Compound; Space group; Case; Theory; Volume [Å³ per atom]; lab value
Zr3Ag; Pm-3m; -1% biaxial strain in the (001) plane; GGA-PBEsol; 20; unstrained Zr3Ag (P4/mmm): volume = 20.78 Å³/atom (diffraction)
orthorhombic Al8EuLa; Cmmm; -; PET-OMat-S (machine-learned potential); 21; -
trigonal W2SSeTe2; P3m1; -3% biaxial strain in the (0001) plane; SevenNet-0+D3(BJ) (machine-learned potential); 21; -
zinc-blende AlP; F-43m; -; GGA-PBE; 21; -
B1 ZrN; -; -; PET-MAD-S 1.6 (machine-learned potential); 12; volume = 11.99 Å³/atom (diffraction)
SnReS3Se; P3m1; -; PBE+D3(BJ); 20; -
hexagonal SrBa3H6N2Se12; P-6; at 4 GPa; GGA-PBE; 21; -
AlSb; -; -; PET-OMAD-S+D3(BJ) (machine-learned potential); 28; volume = 28.86 Å³/atom (diffraction)
tetragonal Ti7C3N4; I4mm; +1% biaxial strain in the (001) plane; GGA-PBEsol; 10; -
In2Fe4O9; Pbam; -; PBE+U; 16; -
orthorhombic Al2YN3; Immm; -; r²SCAN; 11; -
tetragonal NiMnInAl; P4/mmm; -; MACE-MPA-0 (machine-learned potential); 15; -
ilmenite-type NiMnO3; -; -1.6% biaxial strain in the (11-20) plane; MACE-MPA-0+D3(BJ) (machine-learned potential); 10; -
rhombohedral YbNaSe2; R-3m; -3% uniaxial strain along [1-100]; GGA-PBE; 25; unstrained YbNaSe2 (R-3m): volume = 24.67 Å³/atom (298 K, diffraction)
trigonal Al3N2Sb; P3m1; -; vdW-DF-cx; 16; -
rhombohedral Ag3Co; R-3m; -; MACE-MPA-0 (machine-learned potential); 16; -